{"formula": "La4Cu3Si", "sg": "Pm", "case": "(101) surface", "xc": "DFT-r2SCAN", "surface energy per unit area [J/m²]": 0.8}
{"formula": "La8Sc7IrO24", "sg": "P-1, No. 2", "xc": "DFT-HSE06", "mean atomic volume [A^3/atom]": 13}
{"formula": "ScAg2", "sg": "I4/mmm, No. 139", "xc": "r2SCAN+rVV10", "computed E_gap [eV]": 0.0}
{"formula": "PuReB2", "sg": "Pnma, No. 62", "xc": "DFT-r2SCAN", "mass per unit volume [g/cm3]": 14.76, "energy above the lowest-energy combination of other phases [meV atom⁻¹]": 31, "cohesion energy [eV atom⁻¹]": 6.23, "total DOS at the Fermi energy [per eV per atom]": 0.75}
{"formula": "4H-SnS2", "observed": "SnS2 (P-3m1): smallest direct gap 2.88 eV (optical measurement)", "xc": "DFT-HSE06", "computed direct gap Eg^dir [eV]": 2.27}
{"formula": "AgGe2SbTe4(001)", "sg": "Pm, No. 6", "xc": "DFT-r2SCAN", "surface energy per unit area [J/m²]": 0.2}
{"formula": "Li2CdTiO4", "sg": "P4_122, No. 91", "case": "neutral oxygen vacancy", "xc": "DFT-r2SCAN", "change in total supercell magnetisation on introducing a vacancy [Bohr magnetons]": 0.00}
{"formula": "rhombohedral LaCuO3", "observed": "volume 11.54 Å³/atom (diffraction)", "xc": "r2SCAN+U", "mean atomic volume [A^3/atom]": 12}
{"formula": "Zr3GaO", "sg": "Cmcm, No. 63", "case": "carbon interstitial defect", "xc": "DFT-r2SCAN", "remark": "with the framework broken", "binding energy Eb of one inserted C atom [eV]": 0.11}
{"formula": "Sr8Bi5As", "sg": "I-4", "xc": "DFT-PBEsol", "formation energy [eV atom⁻¹]": -0.9}
{"formula": "Y6FeBi2", "sg": "P-62m, No. 189", "xc": "DFT-r2SCAN", "mean atomic volume [A^3/atom]": 28}
{"formula": "La20Ag3CuS32", "sg": "I-4, No. 82", "xc": "r2SCANh", "mean atomic volume [A^3/atom]": 24}
{"formula": "Ti3Al2O", "sg": "P4_132, No. 213", "xc": "DFT-r2SCAN", "mass per unit volume [g/cm3]": 4.35, "energy above the lowest-energy combination of other phases [meV atom⁻¹]": -48, "cohesion energy [eV atom⁻¹]": 5.29, "total DOS at the Fermi energy [per eV per atom]": 0.38}
{"formula": "MgCl2·H2O", "sg": "Pnma, No. 62", "xc": "DFT-HSE06", "computed direct gap Eg^dir [eV]": 7.07}
{"formula": "Ca7GaIr16O48", "sg": "Cm, No. 8", "xc": "DFT-r2SCAN", "mass per unit volume [g/cm3]": 7.69, "energy above the lowest-energy combination of other phases [meV atom⁻¹]": 51, "cohesion energy [eV atom⁻¹]": 5.06}
{"formula": "Ca6Sn2O", "sg": "Fm-3m, No. 225", "case": "copper interstitial defect", "xc": "the study of a defect (r2SCAN, against HSE06's band edges)", "formation energy of the defect with the Fermi level at mid-gap, under growth conditions that favour it [eV]": 1.50, "interstitial formation energy at mid-gap (elemental reference) [eV]": 1.25}
{"formula": "Mn4Fe3Ga2", "sg": "P-1", "case": "(011) surface", "xc": "DFT-r2SCAN", "surface energy per unit area [J/m²]": 1.6}
{"formula": "Mn3Al2Ge", "sg": "Cmmm, No. 65", "xc": "DFT-r2SCAN", "maximum local magnetic moment [Bohr magnetons]": 3.24, "magnetization [T]": 0.00, "spin polarization ratio at the Fermi energy (absolute value) [%]": 0.00, "magnetic energy difference ΔE = E_other − EFM (lowest-energy other order) [meV per magnetic atom]": -74}
{"formula": "Eu4Sb2O", "sg": "I4/mmm", "xc": "r2SCAN+rVV10", "formation energy [eV atom⁻¹]": -1.8}
{"formula": "HgTeI(100)", "sg": "C2/m, No. 12", "xc": "DD-RSH-CAM, as a correction to r2SCAN+rVV10", "EA (DD-RSH-CAM) [eV]": 4.13, "DD-RSH-CAM ionization energy (IE) of the lowest-energy facet [eV]": 5.70}
{"formula": "SiCH4Br(111)", "sg": "Pbca, No. 61", "xc": "DFT-r2SCAN", "surface energy per unit area [J/m²]": 0.0}
{"formula": "Ni3Ir2", "sg": "C2/m, No. 12", "xc": "DFT-r2SCAN", "computed E_gap [eV]": 0.0}
{"formula": "Ba2BiInS5", "sg": "Cmc2_1, No. 36", "xc": "DFT-r2SCAN", "net spin moment [μ_B/atom]": 0.0}
{"formula": "Hf2Sb3Te", "sg": "P4mm, No. 99", "xc": "r2SCAN+rVV10", "G [GPa]": 45, "Young's modulus [GPa]": 116}